1. SnZnAg₂S₄ in No. 33: r2SCAN+rVV10 cell volume per atom 22.6 Å³/atom
2. TiS₃ in No. 11: r2SCAN+rVV10 cell volume per atom 18.6 Å³/atom [experimental value: volume = 18.12 Å³/atom (293 K, diffraction)]
3. Rb₂NaYB₂O₆ in No. 164: HSE cell volume per atom 14.0 Å³/atom
4. AlLiCs₂Cl₆ in No. 225: r²SCAN cell volume per atom 25.8 Å³/atom
5. Li4PdPt3H4 in P4mm: vdW-DF-cx cell volume per atom 9.6 Å³/atom
6. Zr3Pd4As4 in P-43m: r2SCAN+rVV10 cell volume per atom 20.1 Å³/atom
7. PtCa in No. 63, non-spin-polarized: r²SCAN cell volume per atom 22.8 Å³/atom
8. Ti₂PbCaO₆ in No. 26: r2SCAN+rVV10 cell volume per atom 11.7 Å³/atom
9. AuPtSbTe₃ in No. 156: r2SCAN+D4 cell volume per atom 25.0 Å³/atom
10. BiAgLi in No. 194: r²SCAN cell volume per atom 22.2 Å³/atom
11. CaO in P63/mmc: r²SCAN cell volume per atom 13.7 Å³/atom [experimental value: CaO (Fm-3m): volume = 13.97 Å³/atom (293 K, diffraction)]
12. YbNi4Si in Cmmm: r²SCAN cell volume per atom 13.2 Å³/atom